Task: estimate the PBE+D3(BJ) result for GeSSe [P3m1].
Answer: C44 11.68 GPa and Voigt-Reuss-Hill Poisson ratio ν_VRH 0.253

Task: estimate the SevenNet-l3i5 (machine-learned potential) result for rhombohedral Ge5Si3Sn2 [R3m].
Answer: C44 25.21 GPa, Voigt-Reuss-Hill Poisson ratio ν_VRH 0.316 and empirical-model Hv 4.116 GPa

Task: estimate the MACE-MPA-0 (machine-learned potential) result for LuSc2N3 [P-3m1].
Answer: C44 157.5 GPa

Q: What does PET-OMat-S+D3(BJ) (machine-learned potential) give for rhombohedral GeN2Zn [R3m]?
A: The C44 is 69.25 GPa.

Task: estimate the PET-MAD-S 1.6 (machine-learned potential) result for Pt6GeGaSi [P-6].
Answer: C44 53.52 GPa, ω_max(Γ) of the simulation cell 324.1 1/cm, Voigt-Reuss-Hill Poisson ratio ν_VRH 0.418, polycrystalline longitudinal sound velocity 3.717 km s⁻¹, polycrystalline shear wave velocity 1.395 km s⁻¹ and θD^el 190.7 K

Task: estimate the SevenNet-0 (machine-learned potential) result for trigonal AlMn8Nb2Zr [P3m1].
Answer: C44 25.54 GPa, ω_max(Γ) of the simulation cell 278.3 1/cm, Zr3Mn8Al–Nb3Mn8Al mixing energy (P3m1 endmembers as reference) 9.473 meV/atom, Voigt-Reuss-Hill Poisson ratio ν_VRH 0.424, polycrystalline longitudinal sound velocity 5.321 km s⁻¹ and polycrystalline shear wave velocity 1.934 km s⁻¹

Q: What does MACE-MPA-0+D3(BJ) (machine-learned potential) give for trigonal Ga2In2Se3Te [P3m1]?
A: The C44 is 9.87 GPa and the Voigt-Reuss-Hill Poisson ratio ν_VRH is 0.274.

Q: What does MACE-MPA-0+D3(BJ) (machine-learned potential) give for tetragonal HfO8SiTiZr [I-4m2]?
A: The C44 is 53.11 GPa, the ω_max(Γ) of the simulation cell is 924.3 1/cm and the HfZrSi2O8–HfZrTi2O8 mixing energy (I-4m2 endmembers as reference) is 3.239 meV/atom.

Task: estimate the PET-OMat-S (machine-learned potential) result for PbGeCSi [R3m].
Answer: C44 24.36 GPa

Q: What does PET-OMat-S (machine-learned potential) give for CdHgZnS3 [P3m1]?
A: The C44 is 18.52 GPa and the Voigt-Reuss-Hill Poisson ratio ν_VRH is 0.333.

Q: What does PET-OMat-S+D3(BJ) (machine-learned potential) give for InAlPAs [P3m1]?
A: The C44 is 27.06 GPa, the Voigt-Reuss-Hill Poisson ratio ν_VRH is 0.296, the polycrystalline longitudinal sound velocity is 5.073 km s⁻¹, the polycrystalline shear wave velocity is 2.733 km s⁻¹ and the θD^el is 314.5 K.

Task: estimate the MACE-MPA-0 (machine-learned potential) result for hexagonal As4Be3Y2 [P-6m2].
Answer: C44 25.42 GPa and ω_max(Γ) of the simulation cell 638.6 1/cm

Q: What does PET-OMat-S (machine-learned potential) give for Li4Cl3Br [R-3m]?
A: The C44 is 17.07 GPa, the Voigt-Reuss-Hill Poisson ratio ν_VRH is 0.237, the polycrystalline longitudinal sound velocity is 4.694 km s⁻¹, the polycrystalline shear wave velocity is 2.756 km s⁻¹ and the θD^el is 347.2 K.

Task: estimate the Stillinger-Weber (force field) result for rhombohedral Hg5Se2Te3 [R3m].
Answer: C44 14.22 GPa

Q: What does DFT (PBE) give for In3SbP2 [I-4m2] (remark: doubtful)?
A: The C44 is 30.42 GPa, the Voigt-Reuss-Hill Poisson ratio ν_VRH is 0.323, the empirical-model Hv is 3.007 GPa, the polycrystalline longitudinal sound velocity is 3.928 km s⁻¹, the polycrystalline shear wave velocity is 2.009 km s⁻¹ and the θD^el is 216.6 K.

Q: What does DFT (PBEsol) give for WP2 [P-6m2]?
A: The C44 is 85.20 GPa, the Voigt-Reuss-Hill Poisson ratio ν_VRH is 0.276, the polycrystalline longitudinal sound velocity is 5.699 km s⁻¹, the polycrystalline shear wave velocity is 3.168 km s⁻¹ and the θD^el is 415.4 K.
In experiments on WP2 (orthorhombic Cmc2_1, Cmc21), the Debye temperature is 564 K (single crystal, calorimetric, heat capacity).

Q: What does SevenNet-0+D3(BJ) (machine-learned potential) give for rhombohedral AlGaO6Sc2 [R3]?
A: The C44 is 81.96 GPa, the ω_max(Γ) of the simulation cell is 673.7 1/cm and the Sc3GaO6–Al3GaO6 mixing energy (R3 endmembers as reference) is 14.29 meV/atom.

Q: What does SevenNet-0 (machine-learned potential) give for Hf2TiC3 [I4/mmm]?
A: The C44 is 118.2 GPa, the Voigt-Reuss-Hill Poisson ratio ν_VRH is 0.258, the polycrystalline longitudinal sound velocity is 6.718 km s⁻¹, the polycrystalline shear wave velocity is 3.835 km s⁻¹ and the θD^el is 556.1 K.

Q: What does MACE-MPA-0 (machine-learned potential) give for trigonal CdHg5S5Se [P3m1]?
A: The C44 is 11.70 GPa and the Voigt-Reuss-Hill Poisson ratio ν_VRH is 0.362.

Q: What does PET-OMAD-S+D3(BJ) (machine-learned potential) give for rhombohedral SSe5Sn3 [R3]?
A: The C44 is 16.00 GPa and the Voigt-Reuss-Hill Poisson ratio ν_VRH is 0.305.

Task: estimate the SevenNet-l3i5 (machine-learned potential) result for hexagonal AgCo [P-6m2].
Answer: C44 33.92 GPa

Task: estimate the SevenNet-l3i5+D3(BJ) (machine-learned potential) result for rhombohedral NaNbO3 [R3c].
Answer: C44 30.75 GPa, Voigt-Reuss-Hill Poisson ratio ν_VRH 0.336, polycrystalline longitudinal sound velocity 6.050 km s⁻¹, polycrystalline shear wave velocity 3.004 km s⁻¹ and θD^el 435.6 K

Task: estimate the MACE-MPA-0 (machine-learned potential) result for PdNi [P-3m1].
Answer: C44 49.47 GPa

Q: What does DFT (PBE) give for corundum-type In2O3 [R-3c]?
A: The C44 is 56.23 GPa, the Voigt-Reuss-Hill Poisson ratio ν_VRH is 0.325, the polycrystalline longitudinal sound velocity is 5.753 km s⁻¹, the polycrystalline shear wave velocity is 2.929 km s⁻¹ and the θD^el is 412.7 K.